DFT results

Calculations on a two-dimensional (2D) nanosheet of BiSbI6 [R3] (2-layer-thick film) with HSE yield a calculated band gap of 2.84 eV.
Calculations on a (10-10) slab of hexagonal zinc monosulfide (d_slab = 9.8 Å) with GLLB-SC yield a calculated band gap of 4.07 eV. As measured, bulk ZnS (2H, P63mc) has a band gap of 3.91 eV (2 K, gap at Gamma).
Calculations on GeSi5 [C2/m] with PBE0@PBE yield a calculated band gap of 1.71 eV.
Calculations on a (11-20) slab of CdZnSeTe [P3m1] (d_slab = 6.4 Å) with GGA-PBE yield a calculated band gap of 1.90 eV.
With PBE+D3(BJ), we obtain for 3R-tungsten(IV) sulfide [R3m] a calculated band gap of 0.90 eV. In the lab, it shows an optical gap of 2.07 eV (3R).
Calculations on a two-dimensional (2D) nanosheet of NbSnS4 [P2/m] (2-layer-thick film) with r²SCAN+D3(BJ)-ATM yield a calculated band gap of 0.00 eV.
With LDA, we obtain for a (1 0 0) slab of tetragonal yttrium dicarbide (d_slab = 5.4 Å) a calculated band gap of 0.00 eV. In experiments on bulk YC2 (I4/mmm), the band gap is 0 eV (a metal, no gap).
Calculations on RbO3Br [R3m] with GW (G0W0 from PBEsol) yield a calculated band gap of 6.54 eV.
With LDA, we obtain for B4 magnesium selenide a calculated band gap of 2.58 eV. When MgSe (zinc blende, F-43m) is measured, the band gap is 4.05 eV (300 K).
With GGA-PBEsol, we obtain for the (111) surface of Cu2O [Pn-3m] (4.9 Å film) a calculated band gap of 0.81 eV. Experiment gives bulk Cu2O (Pn-3m) a band gap of 2.0 eV (bulk).
Calculations on YTeCl [P63mc] with HSE06@PBE yield a calculated band gap of 2.49 eV.
With HSE06@PBE, we obtain for a (0 1 0) slab of GeSi2N4 [P21/m] (d_slab = 5.9 Å) a calculated band gap of 2.96 eV.
With HSE, we obtain for a (10-10) slab of w-indium mononitride (d_slab = 15.5 Å) a calculated band gap of 0.78 eV. When bulk InN (wurtzite, P63mc) is measured, the band gap is 0.7 eV (298 K, approximate).
With GGA-PBEsol, we obtain for GeSnSi2O8 [P2/m] a calculated band gap of 2.46 eV.
With HSE, we obtain for Si5C4Ge [I-4] a calculated band gap of 1.61 eV.
With LDA, we obtain for a (11-20) slab of CdZnSe2 [P3m1] (d_slab = 4.1 Å) a calculated band gap of 2.51 eV. In the lab, bulk CdZnSe2 (alloy, F-43m) shows a band gap of 2.1 eV (experimental value quoted from Adachi's 2009 compilation).
Calculations on CdI2-type hafnium(IV) sulfide with rev-vdW-DF2 yield a calculated band gap of 1.00 eV. When it is measured, the band gap is 1.7 eV.
With LDA, we obtain for a (11-20) slab of ZrSiC2 [R3m] (d_slab = 8.2 Å) a calculated band gap of 0.73 eV.
Calculations on the (100) surface of CoNiB2 [Pmn21] (8.9 Å film) with r²SCAN+rVV10 yield a calculated band gap of 0.00 eV.
With PBE+D3(BJ), we obtain for a two-dimensional (2D) nanosheet of InBiSb2Te6 a calculated band gap of 0.45 eV.
Calculations on a (1 0 0) slab of TaNb4Ru5 [C2/m] (d_slab = 19.9 Å) with GGA-PBEsol yield a calculated band gap of 0.00 eV.
Calculations on PdAl2 [Fm-3m] with r²SCAN yield a calculated band gap of 0.00 eV.
Calculations on a (11-20) slab of IrAl3 [R-3m] (d_slab = 8.6 Å) with r²SCAN+rVV10 yield a calculated band gap of 0.00 eV.
Calculations on a two-dimensional (2D) nanosheet of BiSb3Se2Te4 with LDA yield a calculated band gap of 0.59 eV.
With GGA-PBE, we obtain for the (10-10) surface of wurtzite CdTe [P63mc] (8.1 Å film) a calculated band gap of 1.37 eV. In experiments on CdTe (P63mc), the band gap is 1.47 eV (film, UV-Vis absorption).
Calculations on a two-dimensional (2D) nanosheet of MoSeTe [P-3m1] (1-layer-thick film) with LDA yield a calculated band gap of 1.43 eV.
Calculations on a film, in (11-20) orientation, of ScInN2 (film thickness ~7 Å) with GGA-PBE yield a calculated band gap of 1.32 eV.
Calculations on Sn4AsS2Cl [Pm] with LDA yield a calculated band gap of 0.00 eV.
With B3LYP, we obtain for a (1 0 0) slab of TiGeO4 [Cmmm] (d_slab = 6.4 Å) a calculated band gap of 4.63 eV.
Calculations on the (111) surface of Pd3Li [Pm-3m] (6.7 Å film) with GGA-PBE yield a calculated band gap of 0.00 eV.
With GGA-PBE, we obtain for CuInSnGeO6 [R3] a calculated band gap of 0.00 eV.
Calculations on a (1 0 0) slab of K2PtH4 [I4/mmm] (d_slab = 5.7 Å) with PBE0@PBE yield a calculated band gap of 5.06 eV.